Computed values

With PBEsol, we obtain for CsH3Mo (space group #221) a magnetization M of 0.60 μB per atom. Experiment gives Ge0.875Sn0.125 (alloy, Fd-3m) a band gap of 0.46 eV (film, 295 K, photoluminescence peak). With HSE03, we obtain for ordered Ge0.875Sn0.125 (space group #156) a calculated Eg of 0.00 eV. Calculations on ordered In0.5Ga0.5N (space group #156) (under 8 GPa pressure) with r²SCAN yield a cell volume per atom of 12.9 A^3/atom. With PET-MAD-S 1.6 (machine-learned potential), we obtain for SrBaZr2O6 (space group P4/mmm) (+4.5% shear strain between [001] and [100]) a strain energy of 7.214 meV atom⁻¹ and a shear stress of 3.550 GPa. With r²SCAN, we obtain for lacunar spinel GaSe8V4 (space group #216) a ΔEf of -0.92 eV/atom. With PET-OMAD-S (machine-learned potential), we obtain for CHfNTi (space group #160) (+1.5% [0001] uniaxial strain) a strain energy of 2.726 meV atom⁻¹ and a tension-positive uniaxial stress of 5.463 GPa. With PBEsol, we obtain for Hf2N5NbZr2 (space group #8) a volumetric mass density of 10.28 g cm⁻³, a mean nearest-neighbour (NN) spacing of 2.218 Å, a unit-cell edge length a of 10.05 Å, a lattice constant b of 4.488 Å, a unit cell dimension c of 7.103 Å and a β angle of the conventional unit cell of 134.9 °. With MACE-MPA-0 (machine-learned potential), we obtain for Ge6Ta2W (space group #21) (-4.5% axial strain along [100] at fixed cross-section) a strain energy of 37.16 meV atom⁻¹ and a tension-positive uniaxial stress of -17.84 GPa. With MACE-MPA-0 (machine-learned potential), we obtain for Bi2CdSi (space group #156) a lowest zone-centre optic mode frequency (negative when imaginary) of 24.10 1/cm. With r²SCAN, we obtain for AgCuNi4Sn2 (space group #6) (remark: doubtful: it includes the strain energy of another functional's geometry) a ΔEf of 0.02 eV/atom. Calculations on NaTl-type LiCd (space group Fd-3m) with r²SCAN (remark: without LO-TO splitting) yield a highest optical phonon frequency at Γ of 330 1/cm. Calculations on Mo2Nb2Se7Te (space group #156) with PBE+D3(BJ) yield a lowest zone-centre optic mode frequency (negative when imaginary) of 16.44 1/cm.